According to r2SCAN meta-GGA, tetragonal HfTiNbSn(110) surface in P4mm, #99 (slab thickness = 9.9 Å) has a nearest-neighbor distance averaged over all atoms of 2.815 Å, a separation of the film's two opposite outermost atomic planes of 8.161 Å and a minimum atomic pair distance r_min of 2.727 Å.
At the MACE-MPA-0 (machine-learned potential) level, monoclinic Y₂ScNiZn₂ in P2/m, #10 shows a bulk modulus B of 69 GPa.
According to SCAN+rVV10, a substitutional gallium impurity at the bismuth site in rhombohedral Ba₂BiTaO₆ (1 out of 4) has a calculated max. energy gap near E_F of 2.405 eV and a calculated ε(lowest unoccupied) − ε(highest occupied) of 2.405 eV. As measured, Ba2BiTaO6 (R-3) has a band gap of 3.2 eV (film, 40 nm, optical absorption).
According to DFT (PBEsol), orthorhombic PtAl₃(100) surface in Pnma, #62 (slab thickness = 6.8 Å) has a γ_surf of 1.46 J/m².
According to GAM, a substitutional tungsten impurity at the cadmium site in tetragonal CdIn₂O₄ in I4₁/amd, #141 (1 out of 4) (remark: doubtful) has a substitutional energy of 2.80 eV.
According to DFT-LDA, a neutral O interstitial in Hf2Rh6C in Fm-3m (36-atom cell) has a DOS within ~0.4 eV of E_F of 0.577 states/eV per atom.
According to HSE06 hybrid DFT, orthorhombic Mn₅Ge(100) surface in Cmmm, #65 (slab thickness = 3.7 Å) has a magnetic moment per atom of 3.31 μB/atom.
At the DFT (PBEsol) level, tetragonal Pd₄Ag₅(001) surface in I4/mmm, #139 (slab thickness = 4.0 Å) (remark: doubtful) shows a DOS within ~0.2 eV of E_F of 0.656 states/eV per atom.
According to r2SCAN meta-GGA, a neutral Cu vacancy in Rh2Cu in P-3m1 (27-atom cell) has an average outward movement of the atoms coordinating the defect site of -0.017 Å and a maximum atomic displacement in the host lattice of 0.019 Å.
At the r2SCAN meta-GGA level, hexagonal HfCoAl(101̄0) surface in P6̄2m, #189 (slab thickness = 17.7 Å) shows a nearest-neighbor distance averaged over all atoms of 2.512 Å, a separation of the film's two opposite outermost atomic planes of 16.21 Å and a minimum atomic pair distance r_min of 2.395 Å.
According to HSEsol, monoclinic MgIn₂(010) surface in Cm, #8 (slab thickness = 5.0 Å) has a calculated band gap E_g of 0.00 eV.
At the DFT (PBEsol) level, monoclinic Ti₈N₃O₂(110) surface in C2/m, #12 (slab thickness = 15.1 Å) shows an E_vac − E_F of 3.59 eV.